Compound, Space group, Case, Theory, Remark, Result, experimental value
Y4SnPTe2, P2/m, "neutral P vacancy, 32-atom cell", DFT-r2SCAN, -, density of electronic states g(E) within roughly 0.4 eV on either side of the Fermi level 0.334 states/eV per atom, -
Sc3In3TiSe8, No. 166, "cadmium substituting for indium, 1 in 6", DFT-r2SCAN, -, net spin magnetic moment per cell 1.031 μB; largest single-site spin moment (m_max) 0.435 μB, -
ringwoodite (Mg2SiO4), -, "arsenic substituting for silicon, 1 in 8", DFT-r2SCAN, -, substitution energy 6.57 eV, -
Ru2CuAl3, No. 129, "(1 0 0) surface plane, 10.6 Å film", DFT (LDA), doubtful, density of electronic states g(E) within roughly 0.2 eV on either side of the Fermi level 0.423 states/eV per atom, -
Ca2VIr3, No. 194, "(10-10) surface plane, 9.5 Å film", DFT-r2SCAN, -, mean distance to the closest neighbouring atom 2.659 Å; distance between the top and bottom atomic planes of the slab 8.371 Å; minimum atomic pair distance r_min 2.482 Å, -
FeCoPdNi, P4mm, "neutral Ni vacancy, 32-atom cell", DFT-PBEsol, -, mean radial shift ⟨Δr⟩ of the defect's first neighbours (negative if inward) -0.034 Å; maximum atomic displacement in the host lattice 0.101 Å, -
SrY3In2, No. 26, "(1 1 0) surface plane, 4.7 Å film", BLYP, -, workfunction 2.26 eV, -
Fe2Hf3Si4, C2/m, "(010) surface, 3.9 Å film", DFT-PBEsol, -, net spin moment 0.34 Bohr magnetons per atom, -
Bi2Se2Te, R3m, "sheet, 3 layers", HISS, -, computed band-gap energy 0.50 eV, "bulk Bi2Se2Te (alloy, R-3m): band gap 0.25 eV (ARPES at 10-80 K)"
InAl2Ga3PAs5, No. 8, -, GFN1-xTB (tight binding), -, volume 23.2 A^3/atom, -
CsRb2Ag3As2, R-3m, -, TM, -, formation energy from the elements -0.33 eV atom⁻¹, -
Lu2SnCl2, P-3m1, "sheet, 1 layer", GAM, -, density of electronic states g(E) within roughly 0.2 eV on either side of the Fermi level 0.281 states/eV per atom, -
UReB3, No. 194, -, r²SCAN+D3(BJ)+SOC, -, density of electronic states g(E) within roughly 0.4 eV on either side of the Fermi level 0.669 states/eV per atom, -
LaY4Ag, No. 123, -, DFT-PBEsol, -, bulk modulus B0 45 GPa, -
Ti3Pd3Ge2Si, -, "(10-10)-cut slab, about 11 Å thick (on the ordered crystal's own axes), with Pt for the outermost Ge", DFT-PBEsol, -, mean distance to the closest neighbouring atom 2.500 Å; thickness between the outermost atoms 9.753 Å; dNN between a substituted site and the rest of the film 2.496 Å, -
NiCdF6, No. 148, "silver substituting for cadmium, 1 in 4", DFT-r2SCAN, -, a 4.942 Å; c 13.82 Å; average distance from the dopant site to its 6 nearest neighbors 2.156 Å; relative variation of the volume per atom -0.128 %, -